First-principles data

Mg₂NiIr₃Sn₄ [P4̄m2, tetragonal] / r2SCAN / atomic volume 19.9 Å3/atom
RaC2O4·H2O [C2/m] / r2SCAN / atomic volume 12.5 Å3/atom
Cs₅CuBi₂ [R3̄m, rhombohedral] / r2SCAN+rVV10 / atomic volume 45.0 Å3/atom
sodium titanium phosphate [R3̄c, rhombohedral] / r2SCAN / atomic volume 12.7 Å3/atom
Ca₄Ag₅Ge₃ [Cm, monoclinic] / r2SCAN / atomic volume 21.9 Å3/atom
CsCoRe₂O₈ [C2/m, monoclinic] / r2SCAN+U / atomic volume 19.1 Å3/atom
Tl₂ZnCoF₆ [Fm3̄m, cubic] / r2SCAN+U / atomic volume 14.1 Å3/atom
Ir₅In₇ [I4mm, tetragonal] / r2SCAN / atomic volume 20.0 Å3/atom
Zn₂Ti₃O₈ [P6₃mc, hexagonal] / r2SCAN / atomic volume 10.9 Å3/atom
CoIr₂ [Immm, orthorhombic] / r2SCAN / atomic volume 13.2 Å3/atom
Y3Rh4In [R-3m] / r2SCAN / atomic volume 19.0 Å3/atom
MgHf₂Au₂ [P4/mbm, tetragonal] / r2SCAN / atomic volume 20.0 Å3/atom
LiAc₂USe₆ [R3, rhombohedral] / r2SCAN+rVV10 / atomic volume 28.1 Å3/atom
AuS₃O₉F₃ [P2₁/c, monoclinic] / r2SCAN+rVV10 / atomic volume 14.2 Å3/atom [observed: volume 15.06 Å³/atom (diffraction)]
Y₅CuSe₄ [C2/m, monoclinic] / r2SCAN / atomic volume 24.0 Å3/atom
Li2Ba4Cd3P6 [Cmcm] / r2SCAN+rVV10 / atomic volume 24.8 Å3/atom
KAuZrTe₃ [P2₁/m, monoclinic] / r2SCAN+rVV10 / atomic volume 30.1 Å3/atom
K₂Cu₃As₄O₁₂ [C2/m, monoclinic] / r2SCAN / atomic volume 14.0 Å3/atom [observed: volume 13.99 Å³/atom (diffraction)]
Bi₃SBr₇ [P3m1, trigonal] / r2SCAN+rVV10 / atomic volume 33.3 Å3/atom
Sr₂NiPdO₅ [Cmc2₁, orthorhombic] / r2SCAN+U / atomic volume 13.3 Å3/atom
TiCuZn11 [C2/m] / r2SCAN / atomic volume 14.1 Å3/atom
BaSrGdSbO6 [P-1] / r2SCAN / atomic volume 14.9 Å3/atom
BaFe₂O(BO₃)₂ [R32, rhombohedral] / r2SCAN+U / atomic volume 16.2 Å3/atom
ScWFe [Imma] / r2SCAN / atomic volume 16.4 Å3/atom
SrHgI₂ [R3̄m, rhombohedral] / r2SCAN+rVV10 / atomic volume 44.8 Å3/atom
Ca₄RhZn₃ [Pmm2, orthorhombic] / r2SCAN / atomic volume 25.1 Å3/atom
Ba2ErNbO6 [Fm-3m] / r2SCAN / atomic volume 14.9 Å3/atom
BaSrIn₄ [Imm2, orthorhombic] / r2SCAN / atomic volume 31.3 Å3/atom
lead sulfide [I4/mmm, tetragonal] / r2SCAN+rVV10 / atomic volume 28.5 Å3/atom [observed: PbS (Fm-3m): volume 25.86 Å³/atom (120 K, diffraction)]
TmV₆Sn₆ [P6/mmm, hexagonal] / r2SCAN / atomic volume 18.3 Å3/atom
Zr₂SnSiTe₂ [P4̄m2, tetragonal] / r2SCAN / atomic volume 22.8 Å3/atom
ScZrIrCu [F4̄3m, cubic] / r2SCAN / atomic volume 17.2 Å3/atom